DFT results

Crystal	Symmetry	Case	Method	Largest local spin magnetic moment μ_spin [Bohr magnetons]	experimental value
Sr2VGe2O8	P4bm	-	PBE+U	1.040	-
manganese phosphorus triselenide	R-3	shear strain of +3% between the [11-20] and [1-100] directions	LDA	4.505	unstrained MnPSe3 (R-3): ordered moment 3.6 μB (for Mn, 1.5 K, neutron powder diffraction)
double perovskite strontium copper tellurate	-	-	PBE+D3	0.745	ordered moment 0.69 μB (tetragonal double perovskite, powder, for Cu, 1.5 K, neutron diffraction)
Na3CoNiO4	Cmcm	-	r2SCAN	1.620	-